Compound; Space group; Case; Functional; Remark; Volume per atom [Å3/atom]; experimental value
InGa₃Sb₄; No. 8; -; HSE06 hybrid DFT; -; 30.4; -
MgCrTeO₆; No. 149; -; GGA-PBEsol; -; 10.8; -
AlB₃N₃As; No. 160; -; GFN1-xTB (tight binding); -; 9.1; -
Pb₄SnS₃Se₂; No. 44; -3% isotropic strain within the (100) plane; DFT-LDA; -; 24.8; -
tellurobismuthite (Bi₂Te₃); -; -; r2SCAN+D3(BJ); -; 35.0; volume = 33.87 Å³/atom (diffraction)
Cd₃SeTe₂; No. 156; -; Stillinger-Weber (force field); -; 31.8; -
CsYIn2Cl6; R3; -; GGA-PBEsol; -; 34.8; -
TiCd₂Sn; No. 123; -; PET-OMAD-S (machine-learned potential); -; 19.5; -
D022 MoNi₃; -; -; GGA-PBEsol; -; 11.4; MoNi3 (Pmmn): volume = 11.90 Å³/atom (diffraction)
Pb5SSe4; C2/m; -; HSE06 hybrid DFT; -; 28.8; -
Si2S3O; C2; -; GGA-PBEsol; -; 20.2; -
BeZnS₂; No. 156; -2% uniaxial strain parallel to [11̄00]; GGA-PBEsol; -; 16.5; -
TiRh2Ga; I4/mmm; -; r2SCAN meta-GGA; -; 14.0; -
CsBC; No. 187; -; GGA-PBEsol; -; 14.4; -
AgCl; No. 186; -; DFT-LDA; -; 24.6; AgCl (Fm-3m): volume = 21.33 Å³/atom (diffraction)
Cu3Au-type MnNi₃; -; +2% uniaxial strain parallel to [110]; HSE12s; doubtful: the cell isn't fully relaxed; 13.1; unstrained MnNi3 (Pm-3m): volume = 11.60 Å³/atom (diffraction)